{"formula": "Cu3TaSe2S2", "sg": "#35", "xc": "PBE+SOC", "remark": "doubtful: it includes the strain energy of another functional's geometry", "E_f [eV atom⁻¹]": -0.6}
{"formula": "(1 0 0)-oriented TaWGe2Si2 surface", "sg": "#12", "case": "4.1 Å slab", "xc": "GGA-PBEsol", "remark": "doubtful: it includes the strain energy of another functional's geometry", "surface energy [J/m²]": 1.9}
{"formula": "Re7B3", "sg": "#186", "case": "S_B, with 8.33% sulfur", "xc": "GGA-PBE", "electronic density of states near the Fermi level (within about 0.4 eV) [states/eV per atom]": 0.557}
{"formula": "Fe2Co", "case": "(010) surface slab, ~8 Å slab cut parallel to {110} of the cubic parent structure, with Al occupying the outermost Fe sites", "xc": "GGA-PBE", "magnetization M [μ_B/atom]": 1.2}
{"formula": "HfTaS2Se2", "sg": "#6", "case": "nanosheet, thickness of 2 layers", "xc": "PBE+D3(BJ)", "mean nearest-neighbor separation [angstrom]": 2.530, "geometric thickness (center to center of the outermost atoms) [angstrom]": 9.117, "average spacing between neighboring layers [angstrom]": 5.954}
{"formula": "ScBi3S2Se2Te2", "case": "sheet", "xc": "HSE", "remark": "doubtful", "conduction band minimum below the vacuum level [eV]": 4.7}
{"formula": "(10-10)-oriented Co2PtSi6 surface", "sg": "#164", "case": "13.2 Å slab", "xc": "GGA-PBEsol", "workfunction [eV]": 4.9}
{"formula": "GeS2", "sg": "#137", "case": "nanosheet, thickness of 2 layers", "xc": "PBE+D3(BJ)", "calculated direct gap E_g,dir [eV]": 1.502}
{"formula": "La2C2IBr", "case": "neutral Br_I in a sheet, cell size N_atoms = 24", "xc": "GGA-PBEsol", "geometric thickness (center to center of the outermost atoms) [angstrom]": 7.079, "mean outward displacement of first-shell atoms from the defect site [angstrom]": -0.013, "maximum displacement of a host atom from its unrelaxed position [angstrom]": 0.018}
{"formula": "SnGeSeTe", "sg": "R3m", "case": "(11-20) surface, 6.3 Å film", "xc": "GGA-PBE", "conduction band minimum below the vacuum level [eV]": 4.1}
{"formula": "W2MoS5Se", "sg": "#8", "xc": "PBE+D3(BJ)", "E_f [eV atom⁻¹]": -0.9}
{"formula": "(1 1 1)-oriented L12 Ni3Fe surface", "case": "8.1 Å slab", "xc": "PW91", "magnetization M [μ_B/atom]": 1.2}
{"formula": "ZrTiGeSi3", "sg": "C2", "case": "(100) surface, 4.4 Å film", "xc": "r²SCAN", "electronic density of states near the Fermi level (within about 0.2 eV) [states/eV per atom]": 0.424}
{"formula": "(1 0 0)-oriented Ga2AlPAs2 surface", "sg": "#119", "case": "5.9 Å slab", "xc": "GGA-PBE", "calculated E_gap [eV]": 0.2}
{"formula": "(11-20)-oriented Y3C2Br surface", "sg": "#164", "case": "7.2 Å slab", "xc": "LDA", "E_vac − E_VBM [eV]": 2.9}
{"formula": "VS2", "sg": "#164", "case": "nanosheet, thickness of 2 layers", "xc": "GGA-PBE", "electronic density of states near the Fermi level (within about 0.2 eV) [states/eV per atom]": 0.706}
{"formula": "monoclinic HfO2", "sg": "P21/c", "xc": "r²SCAN", "remark": "doubtful: it includes the strain energy of another functional's geometry", "E_f [eV atom⁻¹]": -3.9, "lab value": "formation enthalpy = -1145 kJ/mol (298 K, Barin thermochemical tables)"}
{"formula": "(11-20)-oriented InGaAlSb3 surface", "sg": "#156", "case": "4.4 Å slab", "xc": "PET-MAD-S 1.6 (machine-learned potential)", "surface energy [J/m²]": 0.5}
{"formula": "ThGeTe", "sg": "#139", "case": "P_Te, site fraction 1/10", "xc": "r²SCAN", "electronic density of states near the Fermi level (within about 0.4 eV) [states/eV per atom]": 0.250}
{"formula": "PbHCl", "sg": "P63/mmc", "case": "neutral Cl vacancy, 24-atom cell, from the pure elements", "xc": "SevenNet-0 (machine-learned potential)", "formation enthalpy [eV]": 2.4}
{"formula": "CoNi2B3", "sg": "Amm2", "case": "neutral B vacancy (site 3 of 4), 36-atom cell", "xc": "GGA-PBE", "mean outward displacement of first-shell atoms from the defect site [angstrom]": -0.016, "maximum displacement of a host atom from its unrelaxed position [angstrom]": 0.075}
{"formula": "Ge7Sn", "sg": "#156", "case": "(0001) biaxial strain, ε_∥ = +3%", "xc": "HSE03", "remark": "doubtful: the step to a band edge, which was taken from another method's bands, may not hold here", "calculated energy separation between the highest filled and lowest empty states [eV]": 0.000}
{"formula": "Sn3S4Te2", "sg": "#156", "xc": "r²SCAN+rVV10", "electronic density of states near the Fermi level (within about 0.4 eV) [states/eV per atom]": 0.282}
{"formula": "(10-10)-oriented wurtzite ZnS surface", "case": "10.0 Å slab", "xc": "GGA-PBE", "E_vac − E_VBM [eV]": 6.0, "lab value": "ZnS (phase not stated): ionisation energy = 7.5 eV (photothreshold)"}
{"formula": "(0 1 0)-oriented TaVH surface", "sg": "#43", "case": "4.5 Å slab", "xc": "GGA-PBE", "workfunction [eV]": 4.4}
{"formula": "rosiaite (PbSb2O6)", "case": "(11-20) face, 10.8 Å slab", "xc": "r²SCAN", "E_vac − E_VBM [eV]": 7.5}
{"formula": "SnGeSeS3", "sg": "#6", "xc": "PET-OMAD-S (machine-learned potential)", "remark": "doubtful: it includes the strain energy of another functional's geometry", "E_f [eV atom⁻¹]": -0.3}
{"formula": "Al6C3N2", "sg": "R-3m", "case": "neutral C-on-Al antisite (next to 1 C and 3 N), 33-atom cell, from the pure elements", "xc": "PET-OMat-S (machine-learned potential)", "formation enthalpy [eV]": 4.2}
{"formula": "MoTe2", "sg": "#11", "case": "nanosheet, number of layers: 1", "xc": "GGA-PBE", "calculated E_gap [eV]": 0.0, "lab value": "MoTe2 (P21/m): band gap = 0.01 eV (film, 1 layer, Arrhenius fit of resistance near charge neutrality)"}
{"formula": "fluorite-type LaH2", "sg": "Fm-3m", "case": "(110) surface, 9.9 Å film", "xc": "GGA-PBE", "remark": "doubtful: it includes the strain energy of another functional's geometry", "surface energy [J/m²]": 0.8}
{"formula": "(0 1 0)-oriented Nb2AsP surface", "sg": "#44", "case": "3.4 Å slab", "xc": "WC", "remark": "doubtful: the gap is so narrow that the bands may be crossed or inverted", "calculated direct gap E_g,dir [eV]": 0.072}
{"formula": "(0 0 1)-oriented HfTiN2 surface", "sg": "#59", "case": "15.8 Å slab", "xc": "GGA-PBE", "surface energy [J/m²]": 2.3}